Simulation summary

## Cu4FeTiO6 (Cm, monoclinic)
LDA+U, by the generalised Bloch theorem results
pitch length of the magnetic spiral calculated with the generalized Bloch theorem: 9 Å

## Cs2K2LiInSn3 (Cc, monoclinic)
DFT (r2SCAN) results
calculated band gap: 1.06 eV

## MgB2O4(100) surface (C2/c, monoclinic)
DFT (r2SCAN) results
E_vac − E_VBM: 7.15 eV

## LaMnGa3 (Pm-3m), j: 0.82, double counting: fixed, bands: pbesol, kelvin: 600
PBEsol+DMFT at 600 K with J = 0.82 eV and a fixed double counting, paramagnetic results
energy gap from paramagnetic DMFT: 0.0 eV
correlation-induced mass enhancement calculated with DMFT: 1.84
DMFT Sommerfeld coefficient per mole of formula units: 9.9 mJ/(mol K²)
largest persistent on-site moment along one axis in the paramagnetic DMFT solution: 1.04 μ_B
max. local √⟨m_z²⟩ (DMFT): 2.24 μ_B

## CsFeO2 (P212121, orthorhombic)
r2SCAN+U results
theoretical density: 4.91 g/cm³
energy relative to competing phases: -110 meV/atom

## Fe2TiO5 (Cmcm, orthorhombic)
r2SCAN+U results
calculated Eg^dir: 2.59 eV
measured: Fe2TiO5 (alloy, Cmcm): smallest direct gap 2.16 eV (diffuse reflectance)

## Mg3In2Te6 (C2)
hybrid DFT (HSE06) results
calculated band gap: 1.88 eV

## BaTi2PdAs4 (Pbcm, orthorhombic)
DFT (r2SCAN) results
theoretical density: 6.04 g/cm³
energy relative to competing phases: 104 meV/atom
E_coh: 4.26 eV/atom
DOS at EF: 0.47 per eV per atom

## BeMnF6 (C2, monoclinic)
DFT (r2SCAN) results
theoretical density: 3.01 g/cm³
energy relative to competing phases: -2 meV/atom
E_coh: 4.46 eV/atom

## TiCrRuSi (F-43m, cubic), double counting: fixed, bands: r2scan, kelvin: 600
r2SCAN+DMFT at 600 K with a fixed double counting results
smaller of the magnetic-ion shares of the valence and conduction band edge states in DMFT, taken as 0 when no gap exists or a wide band sets it: 0.00 %

## PdC (P1, triclinic)
r2SCAN+rVV10 results
remark: the magnetic order is undecided
net spin moment: 0.21 μ_B/atom

## Ba2NiSbO6 (R-3m, rhombohedral)
DFT (r2SCAN) results
site magnetic moment (max.): 1.67 μ_B
saturation magnetization: 0.00 T
lowest energy among non-FM spin configurations, referenced to FM: -14.7 meV per magnetic atom